[HSE06] monoclinic Cu3AgIn [Cm], under 20 GPa: DOS within ~0.2 eV of EF = 0.225 states/eV per atom
[r2SCAN] trigonal InGa2AsSb2 [P3m1], -4.5% equibiaxial strain in (10-10), other strain components zero: DOS within ~0.2 eV of EF = 0.039 states/eV per atom, elastic strain energy = 52.28 meV per atom, average of the two in-plane principal stresses (tension taken as positive) = -7.126 GPa
[r2SCAN+SOC] tetragonal SrYSn4 [I-4m2]: DOS within ~0.2 eV of EF = 0.398 states/eV per atom
[PBEsol+D3(BJ)] rhombohedral ZnSnAsSb [R3m]: DOS within ~0.2 eV of EF = 0.050 states/eV per atom
[LDA] rhombohedral LaAuPd2 [R3m]: DOS within ~0.2 eV of EF = 0.544 states/eV per atom, ⟨vF⟩ = 4.366 10⁵ m/s
[LDA] CrB-type vanadium monoboride, -2.4% axial strain along [010] at fixed cross-section: DOS within ~0.2 eV of EF = 0.294 states/eV per atom, ⟨vF⟩ = 3.950 10⁵ m/s
[PBEsol] rhombohedral HfCoNiSi3 [R3m], +1% equibiaxial strain in (0001), other strain components zero: DOS within ~0.2 eV of EF = 0.358 states/eV per atom, elastic strain energy = 3.310 meV per atom, average of the two in-plane principal stresses (tension taken as positive) = 3.649 GPa
[HSE06] orthorhombic TaV2W3 [Amm2], cell parameters taken from TaNb2W3: DOS within ~0.2 eV of EF = 0.815 states/eV per atom
[PBEsol] orthorhombic Sc2TiN [Immm], cell parameters taken from Sc2ZrN: DOS within ~0.2 eV of EF = 0.938 states/eV per atom, ⟨vF⟩ = 2.183 10⁵ m/s
[LDA] cubic Nb3AlC [Pm-3m]: DOS within ~0.2 eV of EF = 1.283 states/eV per atom, shear modulus (VRH average) = 29.17 GPa, modulus of elasticity (Hill average) = 83.63 GPa, second-order elastic constant C11 = 257.6 GPa, second-order elastic constant C12 = 185.6 GPa, second-order elastic constant C44 = 25.35 GPa
[r2SCAN] tetragonal FeGe2 (iron digermanide) [I4/mcm], under 6 GPa: DOS within ~0.2 eV of EF = 0.353 states/eV per atom, spin polarization around the Fermi energy = -2.19 %, largest local spin magnetic moment μ_spin = 1.721 Bohr magnetons; vs experimental value: FeGe2 (I4/mcm) at ambient pressure: ordered moment = 1.2 μB (for Fe)
[LDA] SrMgCu2Si2 [P-3m1]: DOS within ~0.2 eV of EF = 0.392 states/eV per atom